Computed values

Task: estimate the r2SCAN result for Cr₂O₃F (space group Amm2).
Answer: volume 9.9 Å³ per atom

Q: What does r2SCAN give for Cu₃Sn (space group P6₃/mmc)?
A: The bulk modulus is 125 GPa.
Experiment gives Cu3Sn (Pmmn) a bulk modulus of 113.8 GPa (ultrasonic pulse-echo).

Q: What does r2SCAN give for AuVO₃ (space group Imma)?
A: The volume is 19.1 Å³ per atom.

Task: estimate the Boltzmann equation in PET-MAD, on a structure that the potential relaxed and DFT didn't result for YNiSb (space group P6₃mc) (temperature: 300).
Answer: mean lattice thermal conductivity at 300 K by the Boltzmann equation in a learned potential 3.51 W/(m K), lattice thermal conductivity in its best direction at 300 K by the Boltzmann equation in a learned potential 3.52 W/(m K), lattice thermal conductivity in its worst direction at 300 K by the Boltzmann equation in a learned potential 3.48 W/(m K), ratio of the best direction's lattice thermal conductivity to the worst's at 300 K by the Boltzmann equation in a learned potential 1.01, mean lattice thermal conductivity with one isotope of each element at 300 K by the Boltzmann equation in a learned potential 3.57 W/(m K) and mean width of the phonons, as a share of their frequency, at 300 K by the Boltzmann equation in a learned potential 0.97 %
In experiments on YNiSb (F-43m), the thermal conductivity is 2.3 W/(m K) (300 K, lattice part).

Task: estimate the r2SCAN result for LiVO₃ (space group Cc).
Answer: electronic permittivity 2.83, lowest optical vibration at Γ 86 cm⁻¹ and highest vibration at Γ, with the longitudinal shift 1071 cm⁻¹

Task: estimate the HSE06 result for YN (space group P6₃/mmc) (temperature: 300).
Answer: lattice thermal conductivity in its best direction at 300 K by the Boltzmann equation in HSE06 69.33 W/(m K), mean lattice thermal conductivity with one isotope of each element at 300 K by the Boltzmann equation in HSE06 45.66 W/(m K), share of the heat-carrying phonons' scattering that is by four-phonon collisions at 300 K by the Boltzmann equation in HSE06 4.2 %, free path beyond which half of the heat is carried at 300 K by the Boltzmann equation in HSE06 134.6 nm, lattice thermal conductivity along a at 300 K by the Boltzmann equation in HSE06 33.81 W/(m K) and lattice thermal conductivity along b at 300 K by the Boltzmann equation in HSE06 33.81 W/(m K)

Q: What does r2SCAN give for Au₃InO₆ (space group C2/m) (temperature: 300)?
A: The lattice thermal conductivity along c at 300 K by the Boltzmann equation in r2SCAN is 3.35 W/(m K).

Q: What does G₀W₀@r2SCAN give for PbZrSi₂Se₆ (space group P312) (start: r²SCAN, carriers: holes)?
A: The hole mass by G0W0, in the lightest direction is 0.65 mₑ, the hole mass by G0W0, in the heaviest direction is 0.76 mₑ, the assured density-of-states mass of the holes by G0W0 is 2.34 mₑ, the complexity factor of the holes by G0W0 is 6.4 and the assured complexity factor of the holes by G0W0 is 6.4.

Task: estimate the HSE06 with independent particles, at long wavelengths result for MoTe₂ (space group P6₃/mmc) (wavelength: 1550).
Answer: long-wave refractive index by independent particles on HSE06's bands 3.95 and long-wave birefringence by independent particles on HSE06's bands 0.460
As measured, it has a refractive index of 3.3 (2H, at 1550 nm, along c, spectroscopic ellipsometry) and a size of the birefringence of 1.54 (roughly, negative, for light of 1,550 nm, by spectroscopic ellipsometry, on exfoliated multilayer flakes).

Task: estimate the r2SCAN+U result for Gd₂CuO₄ (space group I4/mmm).
Answer: volume 12.8 Å³ per atom
Measurements on it find a volume of 12.85 Å³/atom (diffraction).

Q: What does r2SCAN give for TaWAs₂ (space group P6̄m2)?
A: The density is 12.78 g/cm³, the energy above competing phases is 160 meV/atom, the cohesive energy is 5.64 eV/atom and the states at Fermi level is 0.49 per eV per atom.

Task: estimate the r2SCAN result for Li₂CuNbSe₂S₂ (space group Cmm2) (temperature: 300).
Answer: lattice thermal conductivity along c at 300 K by the Boltzmann equation in r2SCAN 8.34 W/(m K)

Task: estimate the r2SCAN+U, from the elastic constants result for zeta-V₂O₅.
Answer: longitudinal sound speed of a polycrystal 5.75 km/s, shear sound speed of a polycrystal 3.30 km/s and Debye temperature from the elastic constants 449 K

Task: estimate the r2SCAN result for the (001) surface plane of Re₂IrAl₂ (space group I4/mmm).
Answer: surface energy 2.93 J/m²

Task: estimate the r2SCAN's bands fitted to HSE06's (with spin-orbit coupling) result for Cs₂NiO₄ (space group Pnma) (temperature: 600, bands: hse06, carriers: holes, doping: 19).
Answer: band gap of the bands used, in HSE06 with spin-orbit coupling 2.54 eV

Task: estimate the a learned potential, on a structure that the potential relaxed and DFT didn't result for KHfSb₂ (space group P2₁/c).
Answer: volume by a learned potential, on a structure that it relaxed and DFT didn't 32.69 Å³ per atom, formation energy by a learned potential, on a structure that it relaxed and DFT didn't -0.459 eV per atom and energy above rivals by a learned potential, on a structure that it relaxed and DFT didn't 151 meV per atom

Task: estimate the HSEsol result for stannite Ag2ZnSiSe4 (space group I-42m).
Answer: theoretical least direct gap 1.43 eV, density 5.52 g/cm³ and energy above competing phases 28 meV/atom

Task: estimate the r2SCAN result for MnNiAs (space group P4/nmm).
Answer: net magnetic moment 0.00 μB per atom

Task: estimate the r2SCAN result for the (101̄4) surface plane of ScMoC₂ (space group R3̄m) (remark: perhaps lowered by a distortion).
Answer: surface energy 2.03 J/m²

Q: What does r2SCAN give for the (011̄5) surface plane of Ti₂CoRu₂IrAl₂ (space group R3m) (nonmagnetic calculation) (remark: may be polar)?
A: The surface energy is 3.04 J/m².

Task: estimate the r2SCAN result for HgSc2Se4 (space group Fd-3m).
Answer: formation energy -1.48 eV per atom

Q: What does Boltzmann equation in PET-OMat, on a structure that the potential relaxed and DFT didn't give for Mg₂FeWO₆ (space group R3) (temperature: 300)?
A: The mean lattice thermal conductivity at 300 K by the Boltzmann equation in a learned potential is 4.53 W/(m K), the lattice thermal conductivity in its best direction at 300 K by the Boltzmann equation in a learned potential is 4.68 W/(m K), the lattice thermal conductivity in its worst direction at 300 K by the Boltzmann equation in a learned potential is 4.46 W/(m K), the ratio of the best direction's lattice thermal conductivity to the worst's at 300 K by the Boltzmann equation in a learned potential is 1.05, the mean lattice thermal conductivity with one isotope of each element at 300 K by the Boltzmann equation in a learned potential is 4.55 W/(m K) and the mean width of the phonons, as a share of their frequency, at 300 K by the Boltzmann equation in a learned potential is 2.39 %.

Q: What does r2SCAN give for BeB₆C (space group C2/m)?
A: The volume is 7.0 Å³ per atom.

Task: estimate the r2SCAN+rVV10 result for SbTe (space group P-3m1).
Answer: density 6.39 g/cm³, energy above competing phases 2 meV/atom, cohesive energy 2.76 eV/atom and states at Fermi level 0.02 per eV per atom

Task: estimate the r2SCAN+rVV10 result for Mo₂C₈O₂NCl₄ (space group P2/m).
Answer: density 3.31 g/cm³, energy above competing phases 65 meV/atom, cohesive energy 5.93 eV/atom and states at Fermi level 0.23 per eV per atom

Q: What does r2SCAN+rVV10 give for HgBSe (space group R3̄m)?
A: The net magnetic moment is 0.00 μB per atom.

Q: What does r2SCAN+rVV10 give for the (011̄2) surface plane of In₂Te (space group P3̄m1)?
A: The surface energy is 0.44 J/m².

Q: What does Boltzmann equation in PET-MAD, on a structure that the potential relaxed and DFT didn't give for Mg2NbO2F3 (space group Pm) (temperature: 300)?
A: The mean lattice thermal conductivity at 300 K by the Boltzmann equation in a learned potential is 10.09 W/(m K), the lattice thermal conductivity in its best direction at 300 K by the Boltzmann equation in a learned potential is 19.50 W/(m K), the lattice thermal conductivity in its worst direction at 300 K by the Boltzmann equation in a learned potential is 3.23 W/(m K), the ratio of the best direction's lattice thermal conductivity to the worst's at 300 K by the Boltzmann equation in a learned potential is 6.04, the mean lattice thermal conductivity with one isotope of each element at 300 K by the Boltzmann equation in a learned potential is 10.19 W/(m K) and the mean width of the phonons, as a share of their frequency, at 300 K by the Boltzmann equation in a learned potential is 1.20 %.

Q: What does r2SCAN give for Ca4ZrN3 (space group P21/m)?
A: The density is 3.15 g/cm³, the energy above competing phases is 47 meV/atom, the cohesive energy is 4.72 eV/atom and the states at Fermi level is 0.31 per eV per atom.

Q: What does r2SCAN give for MgBe₂N₂ (space group P3̄m1)?
A: The theoretical band gap is 4.78 eV.

Q: What does HSE06 with spin-orbit coupling give for sulvanite-type Cu₃VTe₄ (space group P4̄3m)?
A: The theoretical band gap is 1.05 eV.

Task: estimate the HSE06 result for LaYCS (space group R3m).
Answer: formation energy -1.32 eV per atom